{"formula": "vacancy-ordered double perovskite Cs2TeBr6", "xc": "DD-r2SCANH", "calculated maximum bandgap in the neighbourhood of the Fermi energy [eV]": 3.850, "calculated energy gap between occupied and unoccupied states [eV]": 3.850, "experiment": "optical gap 2.68 eV (powder, UV-visible absorption)"}
{"formula": "BeO", "sg": "Pm-3n, cubic", "case": "neutral O self-interstitial (O_i), 48-atom cell, O-rich", "xc": "PBEsol+D3(BJ)", "remark": "doubtful: it includes the strain energy of another functional's geometry", "formation energy E_f [eV]": 1.60}
{"formula": "PtSn3S5Te3", "sg": "Cm, monoclinic", "case": "Bi incorporated on the Sn sublattice (Bi_Sn) (site 1 of 3), 1 in 6", "xc": "HSE06+D3(BJ)", "substitution energy [eV]": 1.03}
{"formula": "AlNi3Ta2", "sg": "P63/mmc, hexagonal", "xc": "LDA", "remark": "doubtful: it includes the strain energy of another functional's geometry", "heat of formation [eV/atom]": -0.39}
{"formula": "PtSrH4", "sg": "Immm, orthorhombic", "case": "(001) slab, 10.5 Å film", "xc": "r²SCAN", "surface formation energy [J/m²]": 0.28}
{"formula": "ZrPdIn2", "sg": "P4/mmm", "xc": "rev-vdW-DF2", "density of states within about 0.2 eV of the Fermi energy [states/eV per atom]": 0.433, "average band velocity magnitude at EF [10⁵ m/s]": 5.892}
{"formula": "InAgMg2Se4", "sg": "Cm, monoclinic", "case": "(010) slab, 6.4 Å film", "xc": "HISS", "ionization energy [eV]": 6.14}
{"formula": "Ni3Se4O10Cl2", "sg": "C2/m", "case": "neutral Se-on-Cl antisite, 38-atom cell, from the pure elements", "xc": "GGA-PBEsol", "remark": "not the ground state", "formation energy E_f [eV]": 1.65}
{"formula": "Na3BrI2", "sg": "Immm, orthorhombic", "case": "neutral I on the Br site (I_Br), 30-atom cell, from the pure elements", "xc": "r2SCAN+D3(BJ)", "formation energy E_f [eV]": 0.54}
{"formula": "CdSiP2", "sg": "I-42d, tetragonal", "case": "Te incorporated on the Si sublattice (Te_Si), 1 in 10", "xc": "HSE", "calculated maximum bandgap in the neighbourhood of the Fermi energy [eV]": 0.950, "calculated energy gap between occupied and unoccupied states [eV]": 0.912, "experiment": "undoped CdSiP2 (chalcopyrite, I-42d): band gap 2.2 eV (298 K)"}
{"formula": "Mg3TiTa3N8", "sg": "R-3m", "case": "neutral N vacancy (6-fold site), 30-atom cell, from the pure elements", "xc": "MACE-MPA-0 (machine-learned potential)", "formation energy E_f [eV]": 3.39}
{"formula": "LiNiF3", "sg": "R-3", "case": "neutral Ni-on-Li antisite, 40-atom cell", "xc": "r²SCAN", "remark": "doubtful: the result may have an error that comes from the set-up or the analysis", "average outward relaxation of the first-neighbor shell around the defect [angstrom]": 0.047}
{"formula": "MnCu3Al4", "sg": "P4/mmm", "case": "(110) surface, 10.3 Å film", "xc": "HSE", "calculated bandgap energy [eV]": 0.00}
{"formula": "GaCo2Ti", "sg": "Fm-3m, cubic", "case": "Ru incorporated on the Co sublattice (Ru_Co), 1 in 16", "xc": "PBEsol+DMFT", "maximum long-time d-shell magnetic moment in the paramagnetic phase [μB]": 0.350, "maximum instantaneous local moment of a d shell [μB]": 1.577}
{"formula": "Ga5InSr5", "sg": "P-6m2, hexagonal", "case": "Ca incorporated on the Sr sublattice (Ca_Sr) (5-fold site), 1 in 15", "xc": "optB88-vdW", "remark": "doubtful: it includes the strain energy of another functional's geometry", "substitution energy [eV]": 0.00}
{"formula": "AgCu3Al12", "sg": "Fmmm", "xc": "TM", "density of states within about 0.4 eV of the Fermi energy [states/eV per atom]": 0.292}
{"formula": "orange HgI2", "sg": "I41/amd, tetragonal", "xc": "r2SCAN+D3(BJ)", "effective mass of electrons [m_0]": 0.23, "experiment": "HgI2 (phase not stated): electron mass 0.36 m_e (in the basal plane, polaron mass, at 5 K or lower, cyclotron resonance)"}
{"formula": "AgRh2Zr2", "sg": "P4/mbm, tetragonal", "case": "(100) slab, 3.7 Å film", "xc": "r²SCAN", "remark": "doubtful", "density of states within about 0.2 eV of the Fermi energy [states/eV per atom]": 0.702}
{"formula": "HfAuZn4", "sg": "P6/mmm", "xc": "r²SCAN", "a [angstrom]": 4.300, "c [angstrom]": 5.902}
{"formula": "Cd3Zn3NiMn", "sg": "Amm2, orthorhombic", "xc": "rev-vdW-DF2", "magnetic moment per atom [μ_B/atom]": 0.39}
{"formula": "La4RuCu3", "sg": "Pmm2", "case": "Au substituting for Cu (next to 7 La and 2 Ru), 1 in 12", "xc": "HSE", "density of states within about 0.4 eV of the Fermi energy [states/eV per atom]": 0.642}
{"formula": "TcBr3", "sg": "Pmmn, orthorhombic", "case": "W incorporated on the Tc sublattice (W_Tc), 12.5% W", "xc": "r2SCAN+rVV10", "a [angstrom]": 5.950, "b-axis lattice constant [angstrom]": 11.14, "c [angstrom]": 6.433, "average of the 7 shortest interatomic distances from the doping site [angstrom]": 2.536, "change in cell volume per atom [%]": 0.995}
{"formula": "GaKSe2", "sg": "C2/c, monoclinic", "case": "(001) slab, 10.7 Å film", "xc": "SCAN+rVV10", "calculated bandgap energy [eV]": 2.85}
{"formula": "W2SeTe3", "case": "neutral Te on the Se site (Te_Se) in a sheet, 36-atom cell", "xc": "HSE", "remark": "doubtful", "WF [eV]": 4.50}